Calculated properties

compound	space group	case	method	remark	result	measured
Hf7TaC5	Cm	-	DFT (PBEsol)	-	electronic density of states near the Fermi level (within about 0.4 eV) 0.365 states/eV per atom; ΔH_mix relative to Hf8C5 (R-3m) and Ta8C5 (R-3m) -10.71 meV per atom	-
α-quartz SiO2	P3221	-	DFT (PBEsol)	-	volume 13 Å³/atom	volume = 12.58 Å³/atom (diffraction)
PdNiSi2	Pmm2	-	DFT-LDA	-	electronic density of states near the Fermi level (within about 0.4 eV) 0.281 states/eV per atom	-
NiAl2 (001) surface	Immm	4.0 Å slab	DFT (PBEsol)	-	electronic density of states near the Fermi level (within about 0.2 eV) 0.755 states/eV per atom	-
elemental silver (Ag)	-	-	optB88-vdW	doubtful	electronic density of states near the Fermi level (within about 0.4 eV) 0.325 states/eV per atom	-
Rb2S3	Cmc21	(100) surface, 11.3 Å film	PBE+D3(BJ)	-	electron affinity (EA) 2.6 eV	-
WMoS2Te2	Cm	-	PET-OMAD-S+D3(BJ) (machine-learned potential)	-	G_VRH 38.89 GPa; Hill-averaged Young's modulus 97.52 GPa; Hill-averaged Poisson ratio 0.254	-
MgCdZn2O4	P3m1	neutral missing O atom (v_O) (site 3 of 8), 48-atom host supercell	vdW-DF-cx	-	net spin magnetic moment per cell 0.000 μB; maximum spin magnetic moment on a single atom 0.000 μB	-
Nb3MoCN2	I4mm	-	PET-OMat-S (machine-learned potential)	-	volume 12 Å³/atom	-
RuRh	R-3m	(11-20) surface, 8.0 Å film	DFT (PBE)	-	calculated energy gap 0.0 eV	-
Sb3As	R3m	-	AM05	-	volume 28 Å³/atom	-
β-InGaO3 (100) surface	-	6.5 Å slab	PBEsol+D3(BJ)	-	electron affinity (EA) 5.0 eV	-
dicobalt boride (Co2B)	-	thin film exposing the (101) face, ≈8-Å-thick layer	WC	-	WF 4.8 eV	-
Mg4TiN4	P-43m	substitutional C on the N site (C_N), with 12.5% carbon	DFT (PBE)	-	a-axis length 4.879 Å; average distance from the dopant site to its 5 nearest neighbors 2.210 Å; volume change per atom 2.124 %	-
RhIrO4	Pmn21	-	MACE-MPA-0 (machine-learned potential)	-	G_VRH 73.29 GPa; Hill-averaged Young's modulus 198.2 GPa	-
CdSnPAs	R3m	-	DFT (PBEsol)	-	a-axis length 4.240 Å; length of lattice vector c 20.56 Å; density ρ 5.245 g cm⁻³; average nearest-neighbor distance 2.561 Å; min. internuclear distance 2.550 Å	-